ordered MoS₀.₅Se₁.₅ [P3m1, #156] ((0001) biaxial strain, ε = +1.5%) was studied in GFN1-xTB (tight binding) (remark: doubtful: it relaxed to a cell whose proportions differ from the given one's by over 8%), where its strain-induced change in total energy equals 4.172 meV/atom and its avg. in-plane stress (+ = tension) equals 2.267 GPa.

Ca₂TiSnO₆ [P4/mmm, #123] (same cell size and shape as Pb₂TiSnO₆) was studied in DFT-PBEsol (remark: doubtful), where its hole effective mass (harmonic mean over directions) equals 1.203 m_0.

Within SevenNet-0 (machine-learned potential), CoNi₇Ge₄Si₄ [Pm, #6] is found to have a formation energy of -0.4 eV atom⁻¹.

CuS [P42/mmc] (+3% uniaxial strain along [110]) was studied in DFT-PBEsol, where its density of electronic states g(E) within roughly 0.2 eV on either side of the Fermi level equals 0.376 states/eV per atom, its mean Fermi speed equals 6.483 10⁵ m/s, its strain-induced change in total energy equals 0.132 meV/atom and its axial stress under uniaxial loading (tensile positive) equals 0.102 GPa.

Within DFT-r2SCAN, zinc-blende chromium monoantimonide [F4̄3m, #216] is found to have a net magnetization of 1.5 μ_B/atom.

Measurements on Cu (Fm-3m) find a shear modulus of 46 GPa (99.90% pure), a Young's modulus of 120 GPa (fcc), a C11 of 168 GPa (fcc, single crystal), a C12 of 123 GPa (fcc, single crystal, 298 K), a C44 of 75.3 GPa (cubic, single crystal, 298 K, adiabatic) and a Poisson's ratio of 0.343 (rolled). Within PET-MAD-S 1.6 (machine-learned potential), fcc copper is found to have a G_Hill of 44.35 GPa, a polycrystalline Young's modulus (Hill) of 119.6 GPa, an elastic stiffness constant C11 of 163.9 GPa, an elastic stiffness constant C12 of 115.9 GPa, an elastic stiffness constant C44 of 66.86 GPa and a ν_VRH of 0.349.

Within RPBE+D3, Mg₂CdPAs [P3m1, #156] (remark: doubtful: the k-points may have missed a band edge, or a crossing of bands) is found to have a calculated bandgap of 0.7 eV.

Within PBE+D3(BJ), W3MoSe4Te4 [Pmm2] (-1.5% biaxial strain in the (010) plane) is found to have a cell volume per atom of 22 Å^3/atom.

Within PBE+D3(BJ), W4Se7Te [Cm] (+2.4% biaxial strain in the (100) plane) is found to have a hole effective mass (harmonic mean over directions) of 0.772 m_0, a strain-induced change in total energy of 15.22 meV/atom and an avg. in-plane stress (+ = tension) of 4.845 GPa.

When La2IrIn8 (P4/mmm) is measured, the volume is 24.79 Å³/atom (293 K, diffraction). Within CHGNet 0.3.0 (machine-learned potential), La₂IrIn₈ [P4/mmm, #123] is found to have a cell volume per atom of 26 Å^3/atom.

Within PET-OMat-S (machine-learned potential), Fe3NiP [Pm-3m] is found to have a lowest ω_opt(Γ) (< 0 if imaginary) of -136.6 cm^-1.

Within DFT-PBEsol, LaYAl₂O₆ [I4̄2m, #121] (uniaxial strain ε = -1.2% along [110]) is found to have a strain-induced change in total energy of 1.310 meV/atom and an axial stress under uniaxial loading (tensile positive) of -3.288 GPa.